{"compound": "Cd3Mg2S3Te2", "space_group": "R3m, No. 160", "system": "(11-20) surface plane, 6.4-Å-thick slab", "method": "DFT (PBEsol)", "electron affinity (EA) [eV]": 3.77}
{"compound": "PbCsCl2Br", "space_group": "P4/mbm, No. 127", "system": "(101) surface plane, 9.4-Å-thick slab", "experimental value": "bulk PbCsCl2Br (alloy, Pnma): band gap = 2.88 eV", "method": "N12-SX", "calculated bandgap [eV]": 4.10}